rSCAN predicts that Os2PO5 in I41/amd has an E_f of -1.10 eV per atom.

AM05 predicts that Hg4ZnSe4Te in Imm2 (-2% biaxial strain in the (001) plane) has a calculated band gap of 0.00 eV.

mBEEF predicts that VIrCoNi in Pmmm (remark: doubtful) has a total magnetic moment per atom of 0.21 μB/atom.

PET-OMat-S+D3(BJ) (machine-learned potential) gives tetrabromosilane (SiBr₄) in C2/c (at p = 8 GPa) an atomic volume of 23.6 A^3/atom. Measurements on SiBr4 (P21/c) at ambient pressure find a volume of 33.91 Å³/atom (147 K, diffraction).